First-principles data

Crystal  Space group  System  Theory  Calculated lowest direct band-gap energy E_dir [eV]  experiment
galena (PbS)  -  +1.5% biaxial strain in the (001) plane  GW (G0W0@PBE)  0.811  unstrained PbS (rocksalt, Fm-3m): smallest direct gap = 0.41 eV (300 K, direct)
trigonal CaAlSiH  P3m1, #156  -3% biaxial strain in the (0001) plane, other dimensions held  HSE06@PBE  1.904  -
NaCl-type CaSe  -  -1% biaxial strain in the (001) plane  HSE06@PBE  4.059  unstrained CaSe (Fm-3m): smallest direct gap = 4.9 eV
hexagonal sodium strontium antimonide NaSrSb  P-62m, #189  -  HSE06@PBE  1.668  -